At the LDA level, InMnVBr6 (P312) shows a magnetic moment of 0.78 μB/atom.
According to r²SCAN+D4, Ba<sub>6</sub>MgZnO<sub>8</sub> (No. 155) has an ε<sub>s</sub> of 24.8.
At the r²SCAN+D3(BJ) level, tungsten dioxide (WO<sub>2</sub>) (No. 160) shows a lowest ω<sub>opt</sub>(Γ) (< 0 if imaginary) of 498.2 cm^-1.
According to PET-OMAD-S (machine-learned potential), ordered Sr<sub>0.5</sub>Ca<sub>0.5</sub>O (No. 123) (under an applied pressure of 2 GPa) has a lowest ω<sub>opt</sub>(Γ) (< 0 if imaginary) of 133.1 cm^-1, an average lattice thermal conductivity at 300 K of 6.423 W m-1 K-1, a phonon thermal conductivity κ<sub>ph</sub> in the plane normal to c at 300 K of 6.863 W m-1 K-1, a κ<sub>L</sub>,c(300 K) of 5.543 W m-1 K-1 and a Tr(κ<sub>L</sub>)/3 at 300 K with zero isotopic mass variance of 6.449 W m-1 K-1.
At the PBEsol level, K<sub>3</sub>Cd<sub>2</sub>Cl<sub>7</sub> (No. 139) (remark: without LO-TO splitting) shows a highest phonon wavenumber at q = 0 (without LO–TO splitting) of 252 cm^-1.
According to BEEF-vdW, α′-Ag<sub>3</sub>In (-1% uniaxial deformation along [111]) (remark: doubtful: the k-mesh, or the interpolation on it, may be too coarse; without LO-TO splitting) has a highest phonon wavenumber at q = 0 (without LO–TO splitting) of 136 cm^-1.
According to HSE06, D019 Sc<sub>3</sub>In has a cell volume per atom of 23.5 A^3/atom. In experiments on it, the volume is 23.13 Å³/atom (diffraction).
According to LDA, Ga<sub>2</sub>Al<sub>4</sub>N<sub>3</sub>As<sub>3</sub> (No. 8) (+0.8% uniaxial deformation along [100]) has a computed band gap of 0.00 eV.
According to WC, La<sub>2</sub>LuY<sub>3</sub>Bi<sub>6</sub> (No. 12) has a cell volume per atom of 31.8 A^3/atom.
According to HSE06, BeCd<sub>2</sub>S<sub>3</sub> (No. 36) has a computed minimum direct band gap of 3.118 eV.
At the HISS level, Ag<sub>3</sub>SeO<sub>4</sub>F (No. 215) shows a computed band gap of 3.11 eV.
At the PBEsol level, Sc5Co4Fe (P4/mmm) shows a C<sub>13</sub> of 77.72 GPa, a C<sub>33</sub> of 232.2 GPa, a C<sub>44</sub> of 53.24 GPa, a largest single-site spin moment (m<sub>max</sub>) of 0.280 μB, a polycrystalline Poisson's ratio ν (Hill average) of 0.297 and a v<sub>L</sub> (polycrystal) of 5.982 km s⁻¹.
According to HSE06, SnGe<sub>8</sub>Si<sub>3</sub> (No. 156) has a Debye temperature derived from elastic moduli of 392.9 K.
At the r²SCAN+D3(BJ) level, xenon dichloride (XeCl<sub>2</sub>) (No. 139) (remark: without LO-TO splitting) shows a highest phonon wavenumber at q = 0 (without LO–TO splitting) of 507 cm^-1.
According to HISS, the strontium titanium aluminum oxide Sr2TiAlO6 (Fm-3m) has a computed band gap of 0.00 eV.
According to PET-OMAD-S (machine-learned potential), YAgSeS (No. 156) ((1,1) superlattice) has a cell volume per atom of 23.5 A^3/atom.